According to DFT (PBE), NbZr2TiO8 in #115 has a V/N of 11 A^3/atom. According to rigid-ion Morse (force field), GeSnO4 in P63mc has a V/N of 25 A^3/atom. According to SCAN, Ta3NbAs3P in C2 has a V/N of 17 A^3/atom. At the DFT (PBE) level, Ta4C3N in Fmm2 shows a V/N of 11 A^3/atom. According to r2SCAN meta-GGA, LiNbS3 in R3c has a V/N of 20 A^3/atom. According to PET-MAD-S 1.6 (machine-learned potential), Cd2SSe in #123 has a V/N of 22 A^3/atom. When MgTe (P63mc) is measured, the volume is 33.00 Å³/atom (diffraction). According to DFT (PBE), magnesium telluride in #181 has a V/N of 30 A^3/atom. Experimentally, MgCd (Pmma) has a volume of 21.31 Å³/atom (diffraction). At the DFT-LDA level, MgCd in #221 shows a V/N of 19 A^3/atom. Measurements on ZrN (Fm-3m) find a volume of 11.99 Å³/atom (diffraction). At the DFT-LDA level, rock-salt zirconium nitride in #225 shows a V/N of 12 A^3/atom. According to MACE-MPA-0 (machine-learned potential), Na3As-type Rb3As in P63/mmc (+1% biaxial strain in the (0001) plane) has a V/N of 44 A^3/atom. According to PET-OMat-S (machine-learned potential), Hf4Ta3 in Imm2 (at 6 GPa) has a V/N of 20 A^3/atom. Experiment gives InNbO4 (P2/c) a volume of 11.96 Å³/atom (diffraction). According to DFT (PBEsol), wolframite indium niobate has a V/N of 12 A^3/atom. According to RPBE, GaAlN2 in #156 has a V/N of 11 A^3/atom. According to MACE-MPA-0 (machine-learned potential), Ta7W in #229 (ε_biax = +3% in the (001) plane) has a V/N of 18 A^3/atom. At the optB88-vdW level, Pt8GeSi7 in #8 (ε_biax = +1% in the (010) plane) shows a V/N of 16 A^3/atom. According to DFT (PBE), SnSrHfTiO6 in F-43m has a V/N of 13 A^3/atom.